{"formula": "Ag2 Al4 Co1 Ni1", "sg": "I4mm", "xc": "SevenNet-l3i5 (machine-learned potential)", "second-order elastic constant C44 [GPa]": 28.73, "νH": 0.428, "longitudinal sound velocity vl (polycrystalline) [km s⁻¹]": 5.023, "polycrystalline transverse sound velocity [km s⁻¹]": 1.781, "Debye temperature from elastic wave velocities [K]": 250.4}
{"formula": "Nb3 O8 Ti1", "sg": "C2/m", "xc": "MACE-MPA-0 (machine-learned potential)", "bulk modulus B0 [GPa]": 213}
{"formula": "Ca2H2ClBr", "sg": "P4mm", "case": "-3% biaxial strain in the (001) plane", "xc": "r2SCAN+D3(BJ)", "theoretical lowest direct bandgap [eV]": 4.314}
{"formula": "delta-molybdenum mononitride", "sg": "P6₃mc", "case": "-2% [0001] uniaxial strain", "xc": "WC", "density of states within about 0.4 eV of the Fermi energy [states/eV per atom]": 0.391}
{"formula": "V5HfCN5", "sg": "P3m1", "xc": "DFT-PBEsol", "theoretical electronic band gap [eV]": 0.00}
{"formula": "As1 K1 Mg1", "sg": "P4/nmm", "case": "keeping the KMgSb lattice", "xc": "GW (G₀W₀@LDA)", "theoretical lowest direct bandgap [eV]": 1.129}
{"formula": "SnPt2Se6", "sg": "P-3m1", "xc": "PBE+D3(BJ)", "mean atomic volume [A^3/atom]": 21.6}
{"formula": "Ge7 Si5", "sg": "P3m1", "case": "under biaxial strain of +3% in the (10-10) plane", "xc": "LAK", "mean atomic volume [A^3/atom]": 23.6}
{"formula": "L12 CuAu₃", "xc": "DFT-PBEsol", "a [Å]": 3.973, "volumetric mass density [g/cc]": 17.32, "average nearest-neighbor distance [Å]": 2.810, "experiment": "a = 3.985 Å (cP4)"}
{"formula": "Bi1 Ge1 Sb1 Se4", "sg": "I-4m2", "case": "external pressure of 8 GPa", "xc": "DFT-PBEsol", "a [Å]": 5.523, "length of lattice vector c [Å]": 10.70, "volumetric mass density [g/cc]": 7.316, "average nearest-neighbor distance [Å]": 2.697, "minimum first-shell distance around Ge [Å]": 2.613, "maximum first-shell Ge–neighbour separation r_max [Å]": 2.770}
{"formula": "Al4 As5 In2 N1", "sg": "P3m1", "xc": "DFT-PBEsol", "ΔEf [eV atom⁻¹]": -0.30}
{"formula": "SnC (tin carbide)", "sg": "R3m", "case": "under biaxial strain of -1.5% in the (0001) plane", "xc": "DFT (r2SCAN)", "electron effective mass [mₑ]": 0.09}
{"formula": "ordered Ga₀.₅Sc₀.₅N", "sg": "P-6m2", "xc": "DFT-PBE", "ΔEf [eV atom⁻¹]": -1.12}
{"formula": "cubic perovskite barium zirconate", "case": "under biaxial strain of +1.6% in the (110) plane", "xc": "HSE06@PBE", "theoretical electronic band gap [eV]": 4.80, "experiment": "unstrained BaZrO3 (cubic perovskite, Pm-3m): band gap 4.8 eV (powder, UV-visible spectroscopy)"}
{"formula": "Nb1 S6 Se2 Sn3", "sg": "Cm", "xc": "MACE-MPA-0 (machine-learned potential)", "bulk modulus B0 [GPa]": 34}
{"formula": "Al1 C1 Ta1 W1", "sg": "R3m", "xc": "DFT (r2SCAN)", "remark": "doubtful: it includes the strain energy of another functional's geometry", "ΔEf [eV atom⁻¹]": -0.19}
{"formula": "Li6 Mn5 O10", "sg": "P1", "xc": "DFT (r2SCAN)", "magnetic moment [μB/atom]": 0.24}
{"formula": "CdMn₂O₄ (cadmium manganite)", "sg": "Fddd", "xc": "revPBE", "electron effective mass [mₑ]": 0.94}
{"formula": "MoTi2Al", "sg": "Fm-3m", "xc": "PW91", "ΔEf [eV atom⁻¹]": -0.33}
{"formula": "ordered InP₀.₅As₀.₅", "sg": "P3m1", "xc": "MACE-MPA-0 (machine-learned potential)", "ΔEf [eV atom⁻¹]": -0.24}
{"formula": "Hg2AsF", "sg": "R3m", "case": "at 2 GPa", "xc": "DFT-PBE", "a [Å]": 4.450, "length of lattice vector c [Å]": 17.21, "volumetric mass density [g/cc]": 8.357, "average nearest-neighbor distance [Å]": 2.524}
{"formula": "C5 Hf1 Nb2 Ta2", "sg": "Cm", "case": "under biaxial strain of +1.6% in the (001) plane", "xc": "PET-OMAD-S (machine-learned potential)", "E(ε) − E(0) [meV atom⁻¹]": 9.302, "mean in-plane normal stress in the tension-positive convention [GPa]": 8.249}
{"formula": "bcc titanium", "xc": "GFN1-xTB (tight binding)", "total energy with respect to the face-centered cubic phase [meV atom⁻¹]": 147.9}
{"formula": "W3MoS2Te6", "sg": "Pm", "case": "-3.6% uniaxial strain along [100], other dimensions held", "xc": "rev-vdW-DF2", "density of states within about 0.4 eV of the Fermi energy [states/eV per atom]": 0.284, "E(ε) − E(0) [meV atom⁻¹]": 17.21, "σ_uniaxial (tensile > 0) [GPa]": -6.474}
{"formula": "niobium iron antimonide half-Heusler", "xc": "PBE0", "theoretical electronic band gap [eV]": 1.98, "experiment": "band gap 0.51 eV (at an unstated temperature, from high-temperature transport measurements)"}
{"formula": "La2 Mg1 O4", "sg": "I4/mmm", "case": "[110]–[001] shear strain: +2.25%", "xc": "DFT (LDA)", "remark": "doubtful", "direction-averaged hole mass mh (harmonic mean) [mₑ]": 1.731}
{"formula": "ordered Si₀.₅Ge₀.₅", "sg": "Cm", "case": "under biaxial strain of -1% in the (010) plane", "xc": "GFN1-xTB (tight binding)", "E(ε) − E(0) [meV atom⁻¹]": 2.188, "mean in-plane normal stress in the tension-positive convention [GPa]": -1.524}
{"formula": "Cd2 Pt1 Zn1", "sg": "P4/mmm", "case": "+1% [001] uniaxial strain", "xc": "DFT-PBEsol", "remark": "doubtful", "E(ε) − E(0) [meV atom⁻¹]": 0.268, "σ_uniaxial (tensile > 0) [GPa]": 0.851}
{"formula": "HfSiC2", "sg": "P63mc", "xc": "PET-MAD-S 1.6 (machine-learned potential)", "remark": "without LO-TO splitting", "ω_max(Γ) [1/cm]": 872}
{"formula": "ordered AlP₀.₅Sb₀.₅", "sg": "R3m", "case": "under biaxial strain of +1% in the (0001) plane", "xc": "DFT-PBEsol", "remark": "without LO-TO splitting", "ω_max(Γ) [1/cm]": 411}
{"formula": "ordered Hf₀.₂₅Ti₀.₇₅N", "sg": "Cmmm", "case": "[100]–[010] shear strain: +0.75%", "xc": "DFT-PBEsol", "density of states within about 0.2 eV of the Fermi energy [states/eV per atom]": 0.400, "E(ε) − E(0) [meV atom⁻¹]": 0.277, "τ [GPa]": 1.179}
{"formula": "Ba2 Nb1 O6 Sn1", "sg": "P4/mmm", "xc": "MACE-MPA-0 (machine-learned potential)", "shear modulus (VRH average) [GPa]": 74.51, "Young's modulus (Voigt–Reuss–Hill average) [GPa]": 181.9, "νH": 0.221, "longitudinal sound velocity vl (polycrystalline) [km s⁻¹]": 5.635, "polycrystalline transverse sound velocity [km s⁻¹]": 3.374, "Debye temperature from elastic wave velocities [K]": 453.0}